Within r²SCAN, chalcopyrite CuGaSe2 is found to have an a of 5.611 Å, a c-axis length of 11.10 Å, a ρ_calc of 5.534 g/cm³, an average nearest-neighbor distance ⟨d_NN⟩ of 2.415 Å and an average distance between Ga and its 4 nearest neighbours of 2.433 Å. Experiment gives it a = 5.618, c = 11.01 Å (chalcopyrite, 298 K) and a density of 5.56 g/cm³ (chalcopyrite).

Within r²SCAN, SrCaCu2Ga2 [P-3m1] is found to have an a of 4.317 Å, a c-axis length of 8.191 Å, a ρ_calc of 4.951 g/cm³ and an average nearest-neighbor distance ⟨d_NN⟩ of 2.737 Å.

Within HSE06, CdHg2Zn2Se5 [I-4m2] is found to have an a of 4.211 Å, a c-axis length of 30.14 Å, a ρ_calc of 6.460 g/cm³ and an average nearest-neighbor distance ⟨d_NN⟩ of 2.572 Å.

Ta2Co [I4/mcm] was studied in r²SCAN, where its a equals 6.079 Å, its c-axis length equals 4.966 Å, its ρ_calc equals 15.23 g/cm³, its average nearest-neighbor distance ⟨d_NN⟩ equals 2.559 Å and its average distance between Ta and its 15 nearest neighbours equals 2.970 Å. Experiment gives Ta2Co (I4/mcm) a = 6.116, c = 4.969 Å (diffraction).

Within PBEsol, Au2AgZn [Cmmm] is found to have an a of 5.644 Å, a b lattice parameter of 7.687 Å, a c-axis length of 2.987 Å, a ρ_calc of 14.54 g/cm³ and an average nearest-neighbor distance ⟨d_NN⟩ of 2.813 Å.

Within r²SCAN, Cd3HgTe4 [R3m] is found to have an a of 4.641 Å, a c-axis length of 45.42 Å, a ρ_calc of 6.162 g/cm³ and an average nearest-neighbor distance ⟨d_NN⟩ of 2.840 Å.

alpha-Ta2C [P-3m1] was studied in r²SCAN, where its a equals 3.111 Å, its c-axis length equals 4.942 Å, its ρ_calc equals 14.99 g/cm³, its average nearest-neighbor distance ⟨d_NN⟩ equals 2.189 Å, its minimum first-shell coordination distance d_min of C equals 2.189 Å and its longest center-to-vertex distance in the C coordination polyhedron equals 2.189 Å. Measurements on it find a = 3.106, c = 4.946 Å (293 K, diffraction) and a density of 15.1 g/cm³ (298 K).

Within r²SCAN, Cs2BaCd2Se4 [C2/m] (+1.2% uniaxial strain along [100]) is found to have an a of 17.65 Å, a b lattice parameter of 4.527 Å, a c-axis length of 8.704 Å, a ρ_calc of 4.824 g/cm³, an average nearest-neighbor distance ⟨d_NN⟩ of 2.948 Å and a minimum first-shell coordination distance d_min of Ba of 3.245 Å.